Computed values

GGA-PBE predicts that TiWN2 (P-6m2) (on the lattice of HfWN2) has an average DOS within approximately ±0.2 eV of the Fermi level of 0.140 states/eV per atom.
GGA-PBE gives orthorhombic ScSn2BiO6 (Imm2) (P = 4 GPa) a hole effective mass (harmonic mean over directions) of 0.819 m_e.
r²SCAN predicts that calcite-type NiCO3 (ε_biax = +0.5% in the (0001) plane) has a maximum site-projected spin moment of 1.684 Bohr magnetons, a strain energy of 0.379 meV atom⁻¹ and an avg. in-plane stress (+ = tension) of 1.656 GPa. As measured, NiCO3 (R-3c) has an ordered moment of 1.9 μB (for Ni, at 4.5 K, by neutron diffraction, on a powder).
r2SCAN+rVV10 gives trigonal WMoS2Se2 (P3m1) (ε_biax = -0.75% in the (0001) plane) a calculated smallest direct gap of 1.653 eV. When WMoS2Se2 (alloy, P63/mmc) is measured, the optical gap is 1.74 eV (nanostructure, UV-Vis absorbance).
MACE-MPA-0 (machine-learned potential) gives hexagonal Ca3Ag3PAs2 (P-6) a B_0 of 62 GPa.
PET-OMat-S (machine-learned potential) gives SrLa2FeO6 (R-3) (remark: without LO-TO splitting) a highest-frequency Γ mode without LO–TO splitting of 490 cm-1.
LDA (VWN) gives monoclinic AgIn (C2/m) (ε_biax = +1.5% in the (001) plane) an average DOS within approximately ±0.2 eV of the Fermi level of 0.323 states/eV per atom and an average band velocity magnitude at E_F of 11.89 10⁵ m/s.
GGA-PBEsol predicts that tetragonal Sr2HfRuO6 (I4/m) has a lattice constant a of 5.614 Å, a lattice constant c of 8.052 Å, a theoretical density of 7.208 g/cc and a mean nearest-neighbour distance of 2.108 Å.
PET-MAD-S 1.6 (machine-learned potential) predicts that hexagonal Ag2CuSn (P-6m2) has a formation energy per atom of 0.2 eV atom⁻¹.
LDA predicts that cubic In4SbP3 (P-43m) (remark: doubtful) has a lowest optical-branch frequency at the BZ center (negative for an imaginary mode) of 52.73 cm-1.
GGA-PBE gives orthorhombic SiGe (Pmm2) a mean atomic volume of 22 Å3/atom.
SevenNet-l3i5 (machine-learned potential) predicts that MnP-type FeAs (Pnma) (ε_biax = -1.5% in the (100) plane) has a mean atomic volume of 13 Å3/atom. In experiments on unstrained FeAs (Pnma), the volume is 13.81 Å³/atom (diffraction).
GGA-PBEsol gives L12 Fe3Ni a mean atomic volume of 11 Å3/atom.
SevenNet-l3i5 (machine-learned potential) predicts that TiNbSi4 (F222) (-0.8% uniaxial strain along [100]) has a strain energy of 0.555 meV atom⁻¹ and an applied uniaxial stress (σ > 0 for tension) of -1.546 GPa.
PBEsol+D3(BJ) gives monoclinic Sb4SSe3I4 (Pm) (remark: doubtful: it includes the strain energy of another functional's geometry) a formation energy per atom of -0.6 eV atom⁻¹.
GGA-PBEsol predicts that rhombohedral Hf2SiO (R-3m) has a theoretical density of 11.08 g/cc, a mean nearest-neighbour distance of 2.395 Å, a lattice constant a of 3.450 Å, a lattice constant c of 17.50 Å and an avg. NN distance at the Si site (6 neighbors) of 2.649 Å.
GFN1-xTB (tight binding) gives Sn3Si5 (P-43m) (on the lattice of Si5Ge3) (remark: without LO-TO splitting) a highest-frequency Γ mode without LO–TO splitting of 545 cm-1.
GGA-PBE gives monoclinic TiWNi4 (C2/m) (ε_biax = +1% in the (010) plane) a lattice constant a of 8.647 Å, a b of 2.718 Å, a lattice constant c of 6.990 Å, a theoretical density of 10.31 g/cc, a mean nearest-neighbour distance of 2.567 Å and a shortest W nearest-neighbour distance of 2.586 Å.
HSE06@PBE predicts that an atomically thin sheet of Sb2SeTe2 (+1% uniaxial strain along the shortest lattice vector) has a CBM depth below vacuum of 4.3 eV.
PBE+SOC predicts that rhombohedral BaHfH6 (R-3m) has an average DOS within approximately ±0.2 eV of the Fermi level of 0.080 states/eV per atom.
PBE+D3(BJ) gives tetragonal MoOS (P4/nmm) a calculated band gap E_g of 0.0 eV.
LDA gives cubic Hg3PO4I (P213) (remark: doubtful: it includes the strain energy of another functional's geometry) a formation energy per atom of -1.3 eV atom⁻¹.
PBE0@PBE predicts that orthorhombic GeF2 (Pnma) has a calculated band gap E_g of 5.8 eV.
PW91 gives InAgO (Cmme) a mean atomic volume of 19 Å3/atom.